Computed values

DFT-PBEsol predicts that CrTiSr2O6 (space group P4/mmm) has an enthalpy of formation of -2.9 eV atom⁻¹.

SCAN gives TaAu3Se3S (space group R3m) a computed direct band gap of 0.888 eV.

PET-OMat-S+D3(BJ) (machine-learned potential) gives Al2NP (space group R3m) (-1% biaxial strain in the (0001) plane) a lowest zone-centre optic mode frequency (negative when imaginary) of 166.4 cm⁻¹.

PET-OMAD-S (machine-learned potential) gives Pt5W2Ta3 (space group P4/mmm) (-1.5% (001) biaxial strain) a strain energy E_s of 11.78 meV per atom and an avg. in-plane stress (+ = tension) of -8.111 GPa.

GFN1-xTB (tight binding) gives SiC (space group I-4m2) (+2% (001) biaxial strain, out-of-plane dimension fixed) a density of states within about 0.2 eV of the Fermi energy of 0.327 states/eV per atom, a strain energy E_s of 8.780 meV per atom and an avg. in-plane stress (+ = tension) of 5.792 GPa.

DFT-r2SCAN gives α-Ta5Si3 (Fmmm input geometry) a density of states within about 0.4 eV of the Fermi energy of 0.324 states/eV per atom.

DFT-PBEsol predicts that TiWCN (space group P-3m1) has a mean atomic volume of 10 Å³/atom.

Experimentally, GaInO3 (P63/mmc) has a volume of 11.42 Å³/atom (diffraction). DFT (LDA) predicts that GaInO3 (space group P6_3/mmc) has a mean atomic volume of 11 Å³/atom.